Q: What does r²SCAN give for the molybdenum gallium germanide Mo6GaGe in Pm-3?
A: The V/N is 15 Å³/atom.

Task: estimate the r²SCAN result for the calcium gold antimonide Ca2Au15Sb2 in R-3m.
Answer: V/N 20 Å³/atom

Q: What does r2SCAN+rVV10 give for TaBr4F6 in P21/c?
A: The V/N is 20 Å³/atom.

Q: What does r2SCAN+rVV10 give for C6H16Cl2GeN8 in C2/c?
A: The V/N is 10 Å³/atom.

Task: estimate the r²SCAN result for the titanium niobium gold nitride TiNb2AuN in P4/mmm.
Answer: V/N 15 Å³/atom

Q: What does r²SCAN give for V3CrFe2 intermetallic in Cmmm?
A: The V/N is 13 Å³/atom.

When Pd(NH3)4Cl2·4NH3 (P21/c) is measured, the volume is 9.56 Å³/atom (123 K, diffraction).
Q: What does r2SCAN+rVV10 give for Pd(NH3)4Cl2·4NH3 in P21/c?
A: The V/N is 9 Å³/atom.

Q: What does r²SCAN give for the scandium gallium telluride Sc5GaTe4 in I4/m?
A: The V/N is 25 Å³/atom.

Task: estimate the r2SCAN+U result for the silver copper fluoride AgCu3F6 in C2/m.
Answer: V/N 12 Å³/atom

In the lab, Cu5O2(SeO3)2Cl2 (P21/c) shows a volume of 13.49 Å³/atom (diffraction).
Task: estimate the r2SCAN+U result for beta-Cu5O2(SeO3)2Cl2.
Answer: V/N 14 Å³/atom

Q: What does r²SCAN give for HfPt6Zn5 intermetallic in Cmmm?
A: The V/N is 15 Å³/atom.

Q: What does r²SCAN give for Zr8In2C3N3 in P-3m1?
A: The V/N is 15 Å³/atom.

Q: What does r²SCAN give for Ta2VMo in Fm-3m?
A: The V/N is 16 Å³/atom.

Task: estimate the r²SCAN result for the nickel aluminum silicide Ni12AlSi3 in P4/mmm.
Answer: V/N 11 Å³/atom

Q: What does r2SCAN+U give for Ba2MgFe2B2P4O18 in P-1?
A: The V/N is 12 Å³/atom.

Q: What does r²SCAN give for Tl2Pd3(P2O7)2 in Imma?
A: The V/N is 15 Å³/atom.

Task: estimate the r²SCAN result for Pd4Cu3Bi intermetallic in P4/mmm.
Answer: V/N 15 Å³/atom

Q: What does r²SCAN give for Li2Pd(SO4)2 in P-1?
A: The V/N is 11 Å³/atom.

Q: What does r2SCAN+U give for RaCr(AsO4)2 in C2/m?
A: The V/N is 15 Å³/atom.

Q: What does r²SCAN give for Li2HfSe2S in Immm?
A: The V/N is 19 Å³/atom.

Q: What does r²SCAN give for Zr6CuAs2 in P-62m?
A: The V/N is 20 Å³/atom.

Task: estimate the r²SCAN result for Mg3Ni4Sn2 intermetallic in P-3m1.
Answer: V/N 15 Å³/atom

Task: estimate the r²SCAN result for Sc4ZrAu5 intermetallic in Pmmm.
Answer: V/N 19 Å³/atom

Task: estimate the r²SCAN result for CaMg5Pd6 intermetallic in P2/m.
Answer: V/N 17 Å³/atom

Q: What does r²SCAN give for CoNiPt6 intermetallic in P4/mmm?
A: The V/N is 14 Å³/atom.

Q: What does r²SCAN give for Ta3W6Mo intermetallic in P21/m?
A: The V/N is 16 Å³/atom.

Q: What does r2SCAN+rVV10 give for the cesium sodium bismuth arsenide Cs4Na2BiAs in P-6m2?
A: The V/N is 43 Å³/atom.

Q: What does r²SCAN give for Au10Zn2Bi intermetallic in Fmmm?
A: The V/N is 18 Å³/atom.

Task: estimate the r²SCAN result for Ba2NiPdN in P4/mmm.
Answer: V/N 23 Å³/atom

Task: estimate the r2SCAN+rVV10 result for PoS2 in C2/m.
Answer: V/N 27 Å³/atom

Q: What does r2SCAN+rVV10 give for ordered K2AgAs0.5P0.5 in Amm2?
A: The V/N is 28 Å³/atom.

Task: estimate the r2SCAN+rVV10 result for USe2Br2 in P-1.
Answer: V/N 31 Å³/atom